First-principles data

According to PET-OMAD-S (machine-learned potential), orthorhombic NbW2CN2 in #38 has a bulk modulus of 342 GPa.

According to DD-r²SCANH, tetragonal AuAlS2 in #122 has a calculated band gap of 2.2 eV.

At the HISS level, tetragonal BaMn2Sn2 in #139 shows a density of states within about 0.2 eV of the Fermi level of 0.109 states/eV per atom and a largest spin moment on one atom of 4.650 μB.

According to rVV10, monoclinic Sn2TaSe4Te2 in #12 has a density of states within about 0.2 eV of the Fermi level of 0.504 states/eV per atom.

In the lab, PdSe2 (Pbca) at ambient pressure shows a volume of 21.20 Å³/atom (diffraction). According to PBEsol, monoclinic palladium diselenide in #14 (under an applied pressure of 1 GPa) (remark: doubtful: the cell's symmetry or starting geometry may have kept it from a lower structure) has a volume of 20 Å³ per atom.

According to PBEsol, cubic magnesium peroxide (-1.5% equibiaxial strain in (001)) has a static permittivity of 6.

According to r²SCAN+rVV10, Ni3PdAg in C2/c has a net moment of 0.5 μB per atom.

At the optB88-vdW level, KAgHfF6 in P312 shows a calculated band gap of 3.2 eV.

According to vdW-DF3-opt1, orthorhombic Mg3Hf3Ir3InGa2 in #44 (remark: doubtful: it includes the strain energy of another functional's geometry) has an energy of formation of -0.5 eV per atom.

According to PBEsol, tetragonal Sr2Zn2OSe2F2 in #139 (keeping the Ba2Zn2OSe2F2 lattice) has a lowest optical phonon at the zone centre (negative if imaginary) of -37.47 cm⁻¹, a mean electronic relative permittivity of 5.310, a long-wavelength refractive index (mean over directions) of 2.304 and a birefringence (extraordinary less ordinary index) of -0.278.

According to r2SCAN, trigonal In4Ga2Sb5As in #156 has a lowest optical phonon at the zone centre (negative if imaginary) of 25.32 cm⁻¹, a mean lattice thermal conductivity at 300 K of 10.50 W/(m K), a lattice thermal conductivity across the c axis at 300 K of 11.71 W/(m K) and a mean lattice thermal conductivity at 300 K with a single isotope of each element of 10.57 W/(m K).

According to HSE06, tetragonal Mg2Y3Ag in #123 (keeping the Mg2Sc3Ag lattice) has a density of states within about 0.2 eV of the Fermi level of 0.596 states/eV per atom.

Experimentally, unstrained ScNbO4 (monoclinic wolframite-type, P2/c) has a band gap of 4.8 eV (powder, UV-vis diffuse reflectance). At the r2SCAN level, orthorhombic scandium niobate in #36 (+0.8% equibiaxial strain in (001)) shows a calculated smallest direct gap of 3.430 eV.

At the PBEsol level, chalcopyrite zinc tin arsenide (+0.5% equibiaxial strain in (001)) (remark: without LO-TO splitting) shows a top optical phonon of 236 cm⁻¹.

At the r2SCAN level, RbB3S5 in P1 (on the lattice of KB3S5) shows a lowest optical phonon at the zone centre (negative if imaginary) of 68.35 cm⁻¹, a mean electronic relative permittivity of 4.105 and a long-wavelength refractive index (mean over directions) of 2.026.

According to optB88-vdW, rhombohedral K2LiAs in #160 (remark: doubtful: it relaxed to a cell whose proportions differ from the given one's by over 8%) has a lowest optical phonon at the zone centre (negative if imaginary) of 103.9 cm⁻¹.